Task: estimate the rev-vdW-DF2 result for spinel zinc thiochromite (No. 227).
Answer: stiffness matrix element C33 134 GPa, stiffness matrix element C44 45.1 GPa and stiffness matrix element C66 45.1 GPa

Q: What does GGA-PBEsol give for rock salt yttrium monoantimonide?
A: The stiffness matrix element C33 is 164 GPa, the stiffness matrix element C44 is 23.4 GPa and the stiffness matrix element C66 is 23.4 GPa.

Q: What does r2SCAN0 give for MnSiO3 (P21/c)?
A: The stiffness matrix element C33 is 125 GPa, the stiffness matrix element C44 is 61.0 GPa and the stiffness matrix element C66 is 59.9 GPa.

Task: estimate the vdW-DF3-opt2 result for Ca3Cr2Si3O12 (Ia-3d).
Answer: stiffness matrix element C33 295 GPa, stiffness matrix element C44 80.2 GPa and stiffness matrix element C66 80.2 GPa
Experimentally, Ca3Cr2Si3O12 (Ia-3d) has a C44 of 84 GPa (uvarovite, garnet, single crystal, 298 K).

Task: estimate the LAK result for KNbO3 (Pm-3m).
Answer: stiffness matrix element C33 408 GPa, stiffness matrix element C44 100 GPa and stiffness matrix element C66 100 GPa
Measurements on it find a C44 of 90 GPa (cubic perovskite).

Task: estimate the PBE+D3 result for fcc platinum.
Answer: stiffness matrix element C33 343 GPa, stiffness matrix element C44 72.7 GPa and stiffness matrix element C66 72.7 GPa
Experiment gives it a C44 of 76.5 GPa (single crystal, 300 K).

Q: What does PBE0 give for NaCl-type ytterbium(II) telluride?
A: The stiffness matrix element C33 is 93.1 GPa, the stiffness matrix element C44 is 19.9 GPa and the stiffness matrix element C66 is 19.9 GPa.

Q: What does revPBE+D3 give for TiFe (Pm-3m)?
A: The stiffness matrix element C33 is 427 GPa, the stiffness matrix element C44 is 90.9 GPa and the stiffness matrix element C66 is 90.9 GPa.
Measurements on it find a C44 of 74.9 GPa (B2 (CsCl type), ultrasonic resonance and velocity).

Q: What does vdW-DF2 give for pyrite-type platinum diantimonide (No. 205)?
A: The stiffness matrix element C33 is 146 GPa, the stiffness matrix element C44 is 29.3 GPa and the stiffness matrix element C66 is 29.3 GPa.
As measured, it has a C44 of 59 GPa (pyrite, single crystal, 298 K, ultrasonic pulse-echo).

Task: estimate the r2SCAN+D4 result for L12 ZrRh3 (No. 221).
Answer: stiffness matrix element C33 353 GPa, stiffness matrix element C44 156 GPa and stiffness matrix element C66 156 GPa

Q: What does BLYP give for L12 FeNi3 (No. 221)?
A: The stiffness matrix element C33 is 239 GPa, the stiffness matrix element C44 is 99.8 GPa and the stiffness matrix element C66 is 99.8 GPa.
Measurements on it find a C44 of 123 GPa (rectangular parallelepiped resonance).

Task: estimate the rVV10 result for zinc blende aluminum monophosphide (No. 216).
Answer: stiffness matrix element C33 125 GPa, stiffness matrix element C44 62.3 GPa and stiffness matrix element C66 62.3 GPa

Task: estimate the LAK result for NbIr (P4/mmm).
Answer: stiffness matrix element C33 442 GPa, stiffness matrix element C44 120 GPa and stiffness matrix element C66 46.6 GPa

Q: What does r2SCAN0 give for dolomite calcium magnesium dicarbonate (No. 148)?
A: The stiffness matrix element C33 is 121 GPa, the stiffness matrix element C44 is 44.6 GPa and the stiffness matrix element C66 is 73.8 GPa.
In the lab, it shows a C33 of 112.8 GPa (ultrasonic) and a C44 of 40.5 GPa (Brillouin scattering).

Task: estimate the revPBE result for Re2C (No. 194).
Answer: stiffness matrix element C33 917 GPa, stiffness matrix element C44 245 GPa and stiffness matrix element C66 248 GPa

Task: estimate the GGA-PBE result for Bi2MnTe4 (R-3m).
Answer: stiffness matrix element C33 9.9 GPa, stiffness matrix element C44 6.1 GPa and stiffness matrix element C66 18.5 GPa

Q: What does r2SCAN+rVV10 give for schreibersite (triiron phosphide)?
A: The stiffness matrix element C33 is 295 GPa, the stiffness matrix element C44 is 87.6 GPa and the stiffness matrix element C66 is 114 GPa.

Task: estimate the LAK result for half-Heusler zirconium nickel stannide.
Answer: stiffness matrix element C33 239 GPa, stiffness matrix element C44 68.4 GPa and stiffness matrix element C66 68.4 GPa

Task: estimate the LDA result for PbCrO4 (lead(II) chromate) (No. 14).
Answer: stiffness matrix element C33 95.0 GPa, stiffness matrix element C44 29.0 GPa and stiffness matrix element C66 18.6 GPa

Q: What does RPBE give for half-Heusler TiCoSb (F-43m)?
A: The stiffness matrix element C33 is 245 GPa, the stiffness matrix element C44 is 65.8 GPa and the stiffness matrix element C66 is 65.8 GPa.

Task: estimate the HSE result for BaB6 (barium boride) (No. 221).
Answer: stiffness matrix element C33 406 GPa, stiffness matrix element C44 113 GPa and stiffness matrix element C66 113 GPa

Q: What does HSE06+D3 give for siderite (FeCO3) (R-3c) (remark: D3 may have made this false)?
A: The stiffness matrix element C33 is 148 GPa, the stiffness matrix element C44 is 41.8 GPa and the stiffness matrix element C66 is 55.5 GPa.
Experimentally, FeCO3 (R-3c) has a C33 of 125 GPa (by Brillouin spectroscopy), a C44 of 41 GPa (by Brillouin spectroscopy) and a C66 of 59 GPa (give or take 3, by Brillouin spectroscopy).

Task: estimate the r2SCAN0 result for δ-aluminium oxide hydroxide (No. 31).
Answer: stiffness matrix element C33 376 GPa, stiffness matrix element C44 174 GPa and stiffness matrix element C66 138 GPa

Q: What does r2SCAN+D4 give for zinc blende gallium monoarsenide?
A: The stiffness matrix element C33 is 120 GPa, the stiffness matrix element C44 is 61.7 GPa and the stiffness matrix element C66 is 61.7 GPa.
When it is measured, the C44 is 59 GPa (zincblende).

Task: estimate the PBE0 result for åkermanite (dicalcium magnesium disilicate).
Answer: stiffness matrix element C33 158 GPa, stiffness matrix element C44 23.7 GPa and stiffness matrix element C66 63.8 GPa
Measurements on Ca2MgSi2O7 (P-421m) find a C33 of 151 GPa (295 K, piezoelectric resonance), a C44 of 30 GPa (295 K, piezoelectric resonance) and a C66 of 54 GPa (295 K, piezoelectric resonance).

Task: estimate the revPBE result for zinc blende aluminium antimonide.
Answer: stiffness matrix element C33 74.5 GPa, stiffness matrix element C44 36.3 GPa and stiffness matrix element C66 36.3 GPa
In the lab, it shows a C44 of 41.6 GPa (300 K).

Task: estimate the r2SCAN+D4 result for rhombohedral dibismuth triselenide (No. 166).
Answer: stiffness matrix element C33 30.6 GPa, stiffness matrix element C44 15.0 GPa and stiffness matrix element C66 29.8 GPa

Task: estimate the r2SCAN0 result for diamond-cubic Ge (Fd-3m).
Answer: stiffness matrix element C33 140 GPa, stiffness matrix element C44 75.3 GPa and stiffness matrix element C66 75.3 GPa
In experiments on it, the C44 is 68 GPa (diamond, 300 K).

Q: What does revPBE give for rutile-type nickelous fluoride?
A: The stiffness matrix element C33 is 180 GPa, the stiffness matrix element C44 is 38.0 GPa and the stiffness matrix element C66 is 76.6 GPa.
As measured, it has a C33 of 220.8 GPa (300 K, ultrasonic pulse superposition), a C44 of 46.5 GPa (300 K, ultrasonic pulse superposition) and a C66 of 99.4 GPa (300 K, ultrasonic pulse superposition).

Q: What does r²SCAN give for cubic strontium difluoride (No. 225)?
A: The stiffness matrix element C33 is 128 GPa, the stiffness matrix element C44 is 32.9 GPa and the stiffness matrix element C66 is 32.9 GPa.
In experiments on it, the C44 is 31.28 GPa (fluorite, single crystal, 300 K, ultrasonic).

Q: What does BLYP give for B2 TmCd?
A: The stiffness matrix element C33 is 70.4 GPa, the stiffness matrix element C44 is 35.7 GPa and the stiffness matrix element C66 is 35.7 GPa.

Task: estimate the r2SCANh result for Mn3Sn (No. 194).
Answer: stiffness matrix element C33 124 GPa, stiffness matrix element C44 42.1 GPa and stiffness matrix element C66 41.6 GPa
In the lab, Mn3Sn (P63/mmc) shows a C33 of 165.3 GPa (hexagonal kagome, antiferromagnetic, single crystal, 300 K, resonant ultrasound spectroscopy), a C44 of 52 GPa (hexagonal kagome, antiferromagnetic, single crystal, 300 K, resonant ultrasound spectroscopy) and a C66 of 50.8 GPa (hexagonal kagome, antiferromagnetic, single crystal, 300 K, resonant ultrasound spectroscopy).